* Zn₂AuCaGe (I4mm): OFR2 near-Fermi-level density of states (DOS, window half-width ≈ 0.2 eV) 0.320 states/eV per atom
* In2Ti2O7 (C2/m), -2% biaxial strain in the (001) plane: HSE06 maximum first-shell Ti–neighbour separation r_max 1.883 Å, ε⊥ (normal to the (001) plane) 2.208 %
* CuW₂Ta (Fm3̄m): PBEsol cell volume per atom 15 Å^3/atom
* AgRb₂Fr₃SbP (R3m): PET-MAD-S 1.6 (machine-learned potential) formation energy -0.4 eV/atom
* KRbGeF₆ (P312): r2SCAN elastic stiffness coefficient c33 16.76 GPa, elastic stiffness coefficient c44 10.05 GPa, isotropic Poisson ratio (VRH) 0.322, polycrystalline longitudinal sound velocity 3.260 km s⁻¹, polycrystalline transverse sound velocity 1.671 km s⁻¹, Debye temperature from elastic constants 209.2 K
* ordered Cd₀.₆Hg₀.₄Se (Imm2): Stillinger-Weber (force field) bulk modulus B 53 GPa
* K2CaI4 (I4/mmm): HSE06 theoretical Eg (direct) 4.551 eV
* Nb₅B₆ (Cmmm), +1% biaxial strain in the (001) plane: OFR2 near-Fermi-level density of states (DOS, window half-width ≈ 0.4 eV) 0.292 states/eV per atom
* RhIr₃CaBa (R3̄m): BLYP (remark: doubtful: it includes the strain energy of another functional's geometry) formation energy -0.4 eV/atom
* MnRhPtNi (Pmmm): r2SCAN (remark: doubtful) formation energy -0.3 eV/atom
* TiCrSb (Pnma): PET-OMat-S (machine-learned potential) formation energy -0.1 eV/atom
* ZrWSiGe₃ (C2): PET-OMat-S (machine-learned potential) (remark: without LO-TO splitting) highest Γ-point phonon frequency 302 cm-1
* Hg3PbTe4 (P-43m): r2SCAN cell volume per atom 39 Å^3/atom
* C₂₈H₃₀O₂S₂ (P1̄), at 2 GPa: rVV10 (remark: doubtful: the cell isn't fully relaxed; without LO-TO splitting) highest Γ-point phonon frequency 3136 cm-1
* Ga₃NAs₂ (P3m1): PBEsol near-Fermi-level density of states (DOS, window half-width ≈ 0.4 eV) 0.098 states/eV per atom
* Sc3CoPt2 (P4/mmm), at 4 GPa: PBEsol+DMFT largest local d moment surviving at long times in the paramagnet 0.447 Bohr magnetons, highest instantaneous on-site magnetic moment of the d electrons 1.496 Bohr magnetons, quasiparticle mass renormalization 1.435
* GaNiAgSc (P3̄m1): r2SCAN near-Fermi-level density of states (DOS, window half-width ≈ 0.2 eV) 0.497 states/eV per atom, relative energy E_rel (reference: P63mc structure) 6.39 meV per atom
* MoAs2 (Cmc21), +1% biaxial strain in the (001) plane: HSE06 near-Fermi-level density of states (DOS, window half-width ≈ 0.2 eV) 0.099 states/eV per atom
* Na3LiGa4C4 (P-6m2): SCAN+rVV10 formation energy 0.3 eV/atom
* Fe₂ReSi₃ (Cmmm), on the lattice of MnFe2Si3: HSE12s near-Fermi-level density of states (DOS, window half-width ≈ 0.2 eV) 0.261 states/eV per atom, spin polarisation in the vicinity of the Fermi level -2.01 %, maximum local spin moment 2.698 Bohr magnetons
* TaBiSr₂O₆ (Fm3̄m): TPSS electron effective mass 0.57 mₑ
* PtNi (Amm2): PBEsol near-Fermi-level density of states (DOS, window half-width ≈ 0.2 eV) 1.663 states/eV per atom, spin polarisation in the vicinity of the Fermi level -63.19 %, maximum local spin moment 0.789 Bohr magnetons; vs experimental value: Ni0.5Pt0.5 (alloy, Fm-3m): ordered moment 0.28 μB (for Ni, magnetic diffuse neutron scattering)
* OsCr₂ (Fd3̄m): LDA (remark: doubtful: it includes the strain energy of another functional's geometry) formation energy 0.0 eV/atom
* ordered AlP₀.₁₂₅As₀.₆₂₅Sb₀.₂₅ (R3m), +0.5% biaxial strain in the (11-20) plane: SCAN+rVV10 theoretical Eg (direct) 1.011 eV
* RhSeSO₈ (Cm): rev-vdW-DF2 smallest first-neighbour distance of oxygen 1.425 Å, maximum first-shell O–neighbour separation r_max 1.988 Å
* Al₅Ru₆W (Cmmm): PBEsol Debye temperature from elastic constants 502.0 K
* Bi₃CoMn (Cmmm), on the lattice of MnRhBi3: r2SCAN net magnetization 0.9 μ_B/atom
* KN3 (R-3m): MACE-MPA-0 (machine-learned potential) formation energy -0.2 eV/atom; vs experimental value: KN3 (I4/mcm): formation enthalpy -1.4 kJ/mol (298 K)
* Mg2ZrAu (I4/mmm): PET-OMat-S (machine-learned potential) formation energy -0.3 eV/atom
* CuIrRuNb (Pmmm), +1.2% biaxial strain in the (001) plane: PBEsol cell volume per atom 14 Å^3/atom
* Zr3PdSi3 (C2/m): TM (remark: doubtful: it includes the strain energy of another functional's geometry) formation energy -1.1 eV/atom
* SnZnSe2, sheet, +2.4% biaxial strain in its plane: LDA (remark: doubtful) ionization potential 5.7 eV